Computed values

Within HSE06, AsTeO₄F (P4/n, tetragonal) is found to have a theoretical E_g (direct) of 5.06 eV. Ag₂MnTe₂ (Cc, monoclinic) was studied in r²SCANh, where its V/N equals 27.5 Å3/atom. SrRe2Ge2 (I4/mmm) was studied in r2SCAN, where its V/N equals 19.2 Å3/atom. Within r2SCAN, CsK2As (Fm-3m) is found to have a V/N of 35.3 Å3/atom. Within r²SCAN+U, Rb₂MnCl₅ (Cmc2₁, orthorhombic) is found to have a net magnetization of 0.50 μB/atom. Within r2SCAN, Ca₂NiH₆ (Fm3̄m, cubic) is found to have a V/N of 9.5 Å3/atom. Within r²SCAN0, Cs3Sr2Cl7 (I4/mmm) is found to have a ΔE_f of -2.60 eV atom⁻¹. Na₂CrMoO₄ (R3̄m, rhombohedral) was studied in r²SCAN+U, where its maximum local magnetic moment equals 2.48 Bohr magnetons, its volume magnetization μ_0M equals 0.00 T and its E(lowest non-FM order) − E(FM) equals -127 meV per magnetic atom. Within HSE06, La₂ScAlO₆ (C2/m, monoclinic) is found to have a theoretical E_g (direct) of 5.57 eV, a D_calc of 6.17 g cm⁻³ and an energy above the convex hull of competing phases of 22 meV/atom. Within G₀W₀@r²SCAN, scheelite-type PbWO4 (I41/a) (start: r²SCAN) is found to have a minimum direct G0W0 band gap (r2SCAN starting point) of 5.18 eV and a lowest direct bandgap relative to the fundamental bandgap (one-shot GW from r2SCAN) of 0.09 eV. As measured, PbWO4 (I41/a) has a band gap of 4.7 eV (thermoluminescence and photocurrent). MnSnO₂(OH)₂ (Pc, monoclinic) was studied in r²SCAN+rVV10, where its theoretical bandgap equals 0.97 eV. Within r²SCAN+rVV10, Li6RhBr8 (I4/mmm) is found to have a ΔE_f of -1.45 eV atom⁻¹. YCoSi (P4/nmm) (no spin) was studied in r2SCAN, where its shear modulus G equals 62 GPa and its tensile modulus equals 149 GPa. Within r2SCAN, Na₂LiPO₄ (Pc, monoclinic) is found to have a V/N of 11.9 Å3/atom. KMgAlP₂ (I4̄m2, tetragonal) was studied in DD-RSH-CAM, where its theoretical bandgap equals 2.54 eV. Within r2SCAN, Co₂MnCrO₆(OH)₂ (P1, triclinic) is found to have a ΔE_f of -1.57 eV atom⁻¹. Ra₁₁VO₁₃ (Pm, monoclinic) was studied in r²SCAN+U, where its maximum local magnetic moment equals 0.70 Bohr magnetons, its volume magnetization μ_0M equals 0.00 T and its E(lowest non-FM order) − E(FM) equals -1 meV per magnetic atom. Within r2SCAN, Ba3Sc4O9 (I4/mmm) is found to have an incompressibility of 92 GPa. Within HSE06, Al₂SeS₂ (C2/m, monoclinic) is found to have a theoretical E_g (direct) of 2.65 eV and a D_calc of 3.31 g cm⁻³. FeCo₂Si₂ (I4/mmm, tetragonal) was studied in PBE, where its net magnetization equals 0.00 μB/atom. K₂PdI₂Br₄ (C2/m, monoclinic) was studied in HSE06, where its theoretical bandgap equals 0.94 eV. LuAl₂B₆ (Pmma, orthorhombic) was studied in PBE, where its D_calc equals 5.76 g cm⁻³, its energy above the convex hull of competing phases equals 22 meV/atom, its cohesive energy equals 5.71 eV atom⁻¹ and its DOS at the Fermi level equals 0.14 per eV per atom. Within r2SCAN, MoGaB (Cmcm, orthorhombic) is found to have an incompressibility of 226 GPa. Within r2SCAN, Sr₃BiI₃ (R3̄c, rhombohedral) is found to have a V/N of 41.3 Å3/atom. Within PBEsol, GaTaO₄ (gallium tantalate) (Cmmm, orthorhombic) is found to have a theoretical bandgap of 2.01 eV. As measured, GaTaO4 (P2/c) has a band gap of 4.61 eV (powder, diffuse reflectance). Sc₂ZnGa (P4/mmm, tetragonal) was studied in the RPA on formation and cohesion (on PBEsol's orbitals), where its RPA formation energy equals -0.51 eV atom⁻¹ and its cohesive energy in the random-phase approximation equals 3.26 eV atom⁻¹. Cs₂BeCl₄ (P2₁/m, monoclinic) was studied in r2SCAN, where its net magnetization equals 0.00 μB/atom. Li₂Th₃Sb₂O₄ (R3̄m, rhombohedral) was studied in r2SCAN, where its net magnetization equals 0.00 μB/atom. RbZnAl₂P₃ (P4₂/mmc, tetragonal) was studied in r2SCAN, where its V/N equals 22.3 Å3/atom. Within PBE, Re3Os4Pd (P-6m2) is found to have a V/N of 14.5 Å3/atom. NaPb₃ (I4/mmm, tetragonal) was studied in r2SCAN, where its D_calc equals 9.10 g cm⁻³, its cohesive energy equals 2.54 eV atom⁻¹ and its DOS at the Fermi level equals 0.41 per eV per atom. Within r2SCAN, Ca₃C₃Cl₂ (C2/m, monoclinic) is found to have an ion-clamped dielectric constant (r²SCAN) of 4.33.